Simulation summary

Calculations on tetragonal YGa2AlN4 (P-42m, #111) with PET-MAD-S 1.6 (machine-learned potential) yield a bulk modulus of 166 GPa. With PET-OMat-S (machine-learned potential), we obtain for CaHfMn4Si4 (C2/m) a bulk modulus of 134 GPa. With PBE, we obtain for CdAs2O6 (P-31m) a bulk modulus of 129 GPa. Calculations on monoclinic HfZr2N3 (P2/m, #10) with SevenNet-0 (machine-learned potential) yield a bulk modulus of 267 GPa. Calculations on In3Al2GaN3As3 (Cm) with PET-MAD-S 1.6 (machine-learned potential) yield a bulk modulus of 91 GPa. Calculations on antifluorite Mg2Ge (Fm-3m, #225) with PET-OMat-S (machine-learned potential) yield a bulk modulus of 51 GPa. In experiments on Mg2Ge (Fm-3m), the bulk modulus is 54.6 GPa (Voigt average from measured stiffnesses). Calculations on trigonal Sn2PbSi (P3m1, #156) with PBE yield a bulk modulus of 38 GPa. Calculations on cubic Pt3Fe (Pm-3m, #221) (constrained to the Ni3Fe lattice) with PBE yield a bulk modulus of 798 GPa. Calculations on cubic Cs2GeI6 (Fm-3m, #225) with MACE-MPA-0+D3(BJ) (machine-learned potential) yield a bulk modulus of 12 GPa. Calculations on trigonal Cu2InAlO4 (P-3m1, #164) with PBE yield a bulk modulus of 138 GPa. With PET-OMat-S (machine-learned potential), we obtain for rhombohedral ZnAl4 (R-3m, #166) a bulk modulus of 74 GPa. Calculations on orthorhombic SnGeSe2 (Pmc21, #26) with LDA yield a bulk modulus of 40 GPa. Calculations on rhombohedral Al3Ga2P3As2 (R3m, #160) with PET-OMat-S (machine-learned potential) yield a bulk modulus of 73 GPa. Calculations on orthorhombic Sr2ZrGeO6 (Amm2, #38) with r²SCAN+rVV10 (remark: doubtful: the cell is unstable against strain in DFT) yield a bulk modulus of 127 GPa. With optB88-vdW, we obtain for cubic perovskite PbZrO3 a bulk modulus of 163 GPa. In experiments on PbZrO3 (orthorhombic perovskite, Pbam), the bulk modulus is 154 GPa. Calculations on fcc Co with EAM (force field) yield a bulk modulus of 176 GPa. Measurements on it find a bulk modulus of 187 GPa (fcc). Calculations on tetragonal SrSnHf2O6 (P4/mmm, #123) with PBEsol yield a bulk modulus of 179 GPa. With AM05, we obtain for face-centered cubic Ti a bulk modulus of 113 GPa. In experiments on Ti (P63/mmc), the bulk modulus is 105.1 GPa (isothermal). With PBE, we obtain for ScF3 (Pm-3m) a bulk modulus of 92 GPa. Experiment gives it a bulk modulus of 61 GPa (290 K, neutron powder diffraction). With SevenNet-0 (machine-learned potential), we obtain for tetragonal YHF2 (P4/mmm, #123) a bulk modulus of 76 GPa. With MACE-MPA-0 (machine-learned potential), we obtain for tetragonal Hf2GeSiO8 (I-4, #82) a bulk modulus of 223 GPa. With MACE-MPA-0 (machine-learned potential), we obtain for cubic SnZn3Hf4O12 (Im-3, #204) a bulk modulus of 190 GPa. With SevenNet-l3i5 (machine-learned potential), we obtain for Ni4SnSi (P-6m2) a bulk modulus of 178 GPa. Calculations on rock-salt InN (Fm-3m, #225) with WC yield a bulk modulus of 178 GPa. In experiments on it, the bulk modulus is 170 GPa (rocksalt).